DFT results

B2 CoGa, uniaxial strain ∥ [110]: -2.4%; PET-OMAD-S (machine-learned potential) (remark: without LO-TO splitting); top optical phonon 247 cm-1
rhombohedral AsI3 (arsenic triiodide) (#148), under 1 GPa; rev-vdW-DF2 (remark: without LO-TO splitting); top optical phonon 198 cm-1; vs measured: AsI3 (R-3) at ambient pressure: highest zone-centre phonon 216 cm⁻¹ (solid-state vibrational spectra)
cubic KCdI3 (#221); DFT (PBEsol) (remark: without LO-TO splitting); top optical phonon 120 cm-1
monoclinic MgCdZn2O4 (#6); MACE-MPA-0 (machine-learned potential) (remark: without LO-TO splitting); top optical phonon 633 cm-1
rhombohedral SrCaO2 (#166); DFT (r2SCAN) (remark: without LO-TO splitting); top optical phonon 457 cm-1
monoclinic Ge4N4SO (#8); SevenNet-0+D3(BJ) (machine-learned potential) (remark: without LO-TO splitting); top optical phonon 835 cm-1
AlW7 (Cmmm); DFT (PBEsol) (remark: without LO-TO splitting); top optical phonon 352 cm-1
cubic Fe3Mn (#221); DFT (PBEsol) (remark: doubtful; without LO-TO splitting); top optical phonon 205 cm-1
MnMoB2 (I-4m2); MACE-MPA-0 (machine-learned potential) (remark: without LO-TO splitting); top optical phonon 723 cm-1
cubic CdO (cadmium oxide) (#225), uniaxial strain ∥ [110]: -0.8%; DFT (PBE) (remark: without LO-TO splitting); top optical phonon 243 cm-1; vs measured: unstrained CdO (rocksalt, Fm-3m): highest zone-centre phonon 262 cm⁻¹ (infrared measurements)
tetragonal TiCu2Al (#123); DFT (LDA) (remark: without LO-TO splitting); top optical phonon 355 cm-1
monoclinic AgCuAl2 (#8); DFT (PBE) (remark: without LO-TO splitting); top optical phonon 308 cm-1